{"formula": "Au2In2SnSb", "sg": "P-4m2, No. 115", "xc": "PBEsol", "unit cell dimension a [Å]": 4.683, "lattice constant c [Å]": 6.665, "crystal density [g/cm³]": 9.817, "mean NN distance [Å]": 2.865}
{"formula": "MoPt2Si3", "sg": "Pmc2_1, No. 26", "case": "+2% (001) biaxial strain", "xc": "PBEsol", "unit cell dimension a [Å]": 3.558, "lattice parameter b [Å]": 9.328, "lattice constant c [Å]": 5.400, "crystal density [g/cm³]": 10.57, "mean NN distance [Å]": 2.448, "shortest Mo–X distance (X in the first shell) [Å]": 2.546, "measured": "MoPt2Si3 (Pmc21): a = 3.484, b = 9.151, c = 5.482 Å (293 K, diffraction, on the paper's own axes)"}
{"formula": "B27 titanium monosilicide", "case": "-1.2% [010] uniaxial strain", "xc": "PBE", "unit cell dimension a [Å]": 6.569, "lattice parameter b [Å]": 3.603, "lattice constant c [Å]": 5.015, "crystal density [g/cm³]": 4.250, "mean NN distance [Å]": 2.480, "shortest Si–X distance (X in the first shell) [Å]": 2.394, "measured": "TiSi (Pnma): a = 6.55, b = 3.64, c = 4.99 Å (published cell of synthetic TiSi, on the paper's own axes); unstrained TiSi (Pnma): density = 4.21 g/cm³ (X-ray)"}
{"formula": "Sr2CaO3", "sg": "P-3m1", "case": "-2.4% biaxial strain in the (0001) plane", "xc": "PBE", "unit cell dimension a [Å]": 3.508, "lattice constant c [Å]": 8.944, "crystal density [g/cm³]": 4.587, "mean NN distance [Å]": 2.499, "shortest Ca–X distance (X in the first shell) [Å]": 2.451, "maximum distance from Ca to its first-shell neighbors [Å]": 2.451}
{"formula": "Zn2ScAl3O8", "sg": "R-3m", "case": "+1.6% biaxial strain in the (0001) plane", "xc": "PBEsol", "unit cell dimension a [Å]": 5.875, "lattice constant c [Å]": 14.47, "crystal density [g/cm³]": 4.429, "mean NN distance [Å]": 1.957, "shortest Sc–X distance (X in the first shell) [Å]": 2.071, "maximum distance from Sc to its first-shell neighbors [Å]": 2.071}
{"formula": "Eu2ZnGe3", "sg": "P-3m1", "xc": "PBE+U", "unit cell dimension a [Å]": 4.302, "lattice constant c [Å]": 18.33}
{"formula": "CrMnSbO6", "sg": "P4_2nm, No. 102", "xc": "PBE+U", "unit cell dimension a [Å]": 4.598, "lattice constant c [Å]": 9.153}
{"formula": "Cd4CuGaO6", "sg": "P2/m", "case": "at 3 GPa", "xc": "PBEsol", "unit cell dimension a [Å]": 5.524, "lattice parameter b [Å]": 3.227, "lattice constant c [Å]": 7.918, "crystal density [g/cm³]": 7.995, "mean NN distance [Å]": 2.148, "shortest Ga–X distance (X in the first shell) [Å]": 1.929}
{"formula": "Pt3Cd3Sn2", "sg": "Pmm2, No. 25", "xc": "PBE", "unit cell dimension a [Å]": 3.433, "lattice parameter b [Å]": 8.221, "lattice constant c [Å]": 6.074, "crystal density [g/cm³]": 11.24, "mean NN distance [Å]": 2.730}
{"formula": "cristobalite-like germanium diselenide", "sg": "I-42d, No. 122", "xc": "rVV10", "unit cell dimension a [Å]": 5.710, "lattice constant c [Å]": 10.17, "crystal density [g/cm³]": 4.620, "mean NN distance [Å]": 2.425, "shortest Ge–X distance (X any atom) [Å]": 2.425, "measured": "a = 5.731, c = 9.691 Å (powder X-ray diffraction); GeSe2 (layered, α-GeS2 type, P21/c): density = 4.39 g/cm³"}
{"formula": "W4Mo3", "sg": "Fmm2, No. 42", "case": "-1.5% (001) biaxial strain", "xc": "PBEsol", "unit cell dimension a [Å]": 3.098, "lattice parameter b [Å]": 4.384, "lattice constant c [Å]": 31.56, "crystal density [g/cm³]": 15.86, "mean NN distance [Å]": 2.684, "shortest Mo–X distance (X in the first shell) [Å]": 2.684}
{"formula": "RuCo2Ni2Si10", "sg": "R3m, No. 160", "xc": "PBEsol", "unit cell dimension a [Å]": 3.781, "lattice constant c [Å]": 47.56, "crystal density [g/cm³]": 5.222, "mean NN distance [Å]": 2.303, "shortest Co–X distance (X in the first shell) [Å]": 2.258, "maximum distance from Co to its first-shell neighbors [Å]": 2.333}
{"formula": "SnSiO4", "sg": "P-42_1m, No. 113", "case": "-0.75% (001) biaxial strain", "xc": "PBE", "unit cell dimension a [Å]": 4.491, "lattice constant c [Å]": 6.001, "crystal density [g/cm³]": 5.783, "mean NN distance [Å]": 1.846, "shortest Si–X distance (X in the first shell) [Å]": 1.808, "maximum distance from Si to its first-shell neighbors [Å]": 1.885}
{"formula": "PtTe", "sg": "R-3m, No. 166", "case": "+0.5% (0001) biaxial strain", "xc": "rev-vdW-DF2", "unit cell dimension a [Å]": 4.006, "lattice constant c [Å]": 20.08, "crystal density [g/cm³]": 11.52, "mean NN distance [Å]": 2.625, "shortest Te–X distance (X in the first shell) [Å]": 2.625, "maximum distance from Te to its first-shell neighbors [Å]": 2.625, "measured": "unstrained PtTe (R-3m): a = 3.953, c = 19.794 Å (single crystal, 200 K, single-crystal X-ray diffraction)"}
{"formula": "Pd4GeSi", "sg": "P-6", "xc": "r2SCAN", "unit cell dimension a [Å]": 6.586, "lattice constant c [Å]": 6.991, "crystal density [g/cm³]": 9.987, "mean NN distance [Å]": 2.497, "shortest Ge–X distance (X in the first shell) [Å]": 2.458, "maximum distance from Ge to its first-shell neighbors [Å]": 2.753}
{"formula": "PtPb4", "sg": "P4/nbm, No. 125", "case": "1.5 GPa", "xc": "PBEsol", "unit cell dimension a [Å]": 6.676, "lattice constant c [Å]": 5.811, "crystal density [g/cm³]": 13.13, "mean NN distance [Å]": 2.882, "shortest Pb–X distance (X in the first shell) [Å]": 2.882, "maximum distance from Pb to its first-shell neighbors [Å]": 3.717, "measured": "PtPb4 (P4/nbm) at ambient pressure: a = 6.664, c = 5.978 Å (diffraction)"}
{"formula": "rhombohedral GaLaO3", "case": "-1.2% (0001) biaxial strain", "xc": "PBE", "unit cell dimension a [Å]": 5.528, "lattice constant c [Å]": 13.57, "crystal density [g/cm³]": 7.121, "mean NN distance [Å]": 2.071, "shortest La–X distance (X in the first shell) [Å]": 2.400, "maximum distance from La to its first-shell neighbors [Å]": 2.400, "measured": "unstrained GaLaO3 (R-3c): a = 5.543, c = 13.433 Å (diffraction); unstrained GaLaO3 (perovskite, Pnma): density = 7.208 g/cm³ (from unit-cell volume)"}
{"formula": "Ta2Nb3C5", "sg": "R-3m", "case": "-1% biaxial strain in the (0001) plane", "xc": "PBE", "unit cell dimension a [Å]": 3.136, "lattice constant c [Å]": 39.09, "crystal density [g/cm³]": 10.48, "mean NN distance [Å]": 2.224, "shortest Nb–X distance (X in the first shell) [Å]": 2.227, "maximum distance from Nb to its first-shell neighbors [Å]": 2.244}
{"formula": "Er2Cr3Cu", "sg": "Cmmm, No. 65", "xc": "PBE", "unit cell dimension a [Å]": 8.633, "lattice parameter b [Å]": 14.88, "lattice constant c [Å]": 3.583}
{"formula": "HfWO5", "sg": "Pm, No. 6", "xc": "PBEsol", "unit cell dimension a [Å]": 3.879, "lattice parameter b [Å]": 3.792, "lattice constant c [Å]": 6.545, "crystal density [g/cm³]": 7.717, "mean NN distance [Å]": 1.894, "conventional unit cell angle β [°]": 98.64}
{"formula": "W6Mo", "sg": "Fmmm, No. 69", "case": "-0.75% [010] uniaxial strain", "xc": "PBEsol", "unit cell dimension a [Å]": 3.154, "lattice parameter b [Å]": 4.416, "lattice constant c [Å]": 31.30, "crystal density [g/cm³]": 18.27, "mean NN distance [Å]": 2.713, "shortest W–X distance (X in the first shell) [Å]": 2.713}
{"formula": "Cd8S3Te5", "sg": "P3m1, No. 156", "case": "+2% [0001] uniaxial strain", "xc": "PBEsol", "unit cell dimension a [Å]": 4.387, "lattice constant c [Å]": 29.50, "crystal density [g/cm³]": 5.516, "mean NN distance [Å]": 2.658, "shortest Te–X distance (X in the first shell) [Å]": 2.774, "maximum distance from Te to its first-shell neighbors [Å]": 2.845}
{"formula": "SnGeO4", "sg": "I4_1md, No. 109", "xc": "PBE", "unit cell dimension a [Å]": 6.617, "lattice constant c [Å]": 6.150, "crystal density [g/cm³]": 6.299, "mean NN distance [Å]": 1.933}
{"formula": "Ba4HfZrTi2O12", "sg": "I4/mmm, No. 139", "xc": "PBEsol", "unit cell dimension a [Å]": 8.136, "lattice constant c [Å]": 8.202, "crystal density [g/cm³]": 6.771, "mean NN distance [Å]": 2.176, "shortest Zr–X distance (X in the first shell) [Å]": 2.060, "maximum distance from Zr to its first-shell neighbors [Å]": 2.099}
{"formula": "Nb2AsP", "sg": "Cm", "case": "+2% uniaxial strain along [100]", "xc": "PBE", "unit cell dimension a [Å]": 12.31, "lattice parameter b [Å]": 3.381, "lattice constant c [Å]": 6.815, "crystal density [g/cm³]": 7.127, "mean NN distance [Å]": 2.565, "shortest Nb–X distance (X in the first shell) [Å]": 2.536}
{"formula": "Sr3Ru2S7", "sg": "C2/m, No. 12", "case": "1 GPa", "xc": "PBEsol", "unit cell dimension a [Å]": 6.158, "lattice parameter b [Å]": 6.268, "lattice constant c [Å]": 13.07, "crystal density [g/cm³]": 4.653, "mean NN distance [Å]": 2.474, "⟨d⟩ from the Ru site to its 6 NNs [Å]": 2.385}
{"formula": "MgZnO2", "sg": "P3m1, No. 156", "case": "P3m1 chemical order, 50% hetero-pairs", "xc": "PBE", "unit cell dimension a [Å]": 3.298, "lattice constant c [Å]": 15.61, "crystal density [g/cm³]": 4.122, "mean NN distance [Å]": 1.995}
{"formula": "SnS2 (tin disulfide)", "sg": "I-42d, No. 122", "xc": "PBE", "unit cell dimension a [Å]": 6.139, "lattice constant c [Å]": 9.852, "crystal density [g/cm³]": 3.271, "mean NN distance [Å]": 2.434, "shortest S–X distance (X in the first shell) [Å]": 2.434, "maximum distance from S to its first-shell neighbors [Å]": 2.434, "measured": "SnS2 (berndtite (beta), P-3m1): density = 4.46 g/cm³"}
{"formula": "BiIn3O6", "sg": "R3, No. 146", "case": "-1% (0001) biaxial strain", "xc": "PBEsol", "unit cell dimension a [Å]": 5.587, "lattice constant c [Å]": 14.89, "crystal density [g/cm³]": 8.040, "mean NN distance [Å]": 2.148, "shortest In–X distance (X in the first shell) [Å]": 2.113, "maximum distance from In to its first-shell neighbors [Å]": 2.250}
{"formula": "InAuSb2", "sg": "P-4m2, No. 115", "xc": "PBEsol", "unit cell dimension a [Å]": 4.539, "lattice constant c [Å]": 6.114, "crystal density [g/cm³]": 7.321, "mean NN distance [Å]": 2.693}
{"formula": "Zn2SSe", "sg": "R3m, No. 160", "xc": "PBE", "unit cell dimension a [Å]": 3.952, "lattice constant c [Å]": 19.38, "crystal density [g/cm³]": 4.593, "mean NN distance [Å]": 2.389}
{"formula": "AlSb (aluminum antimonide)", "sg": "R-3m, No. 166", "xc": "r2SCAN", "remark": "doubtful: the k-mesh, or the interpolation on it, may be too coarse", "unit cell dimension a [Å]": 3.254, "lattice constant c [Å]": 14.77, "mean NN distance [Å]": 3.097, "shortest Sb–X distance (X in the first shell) [Å]": 3.097, "maximum distance from Sb to its first-shell neighbors [Å]": 3.254}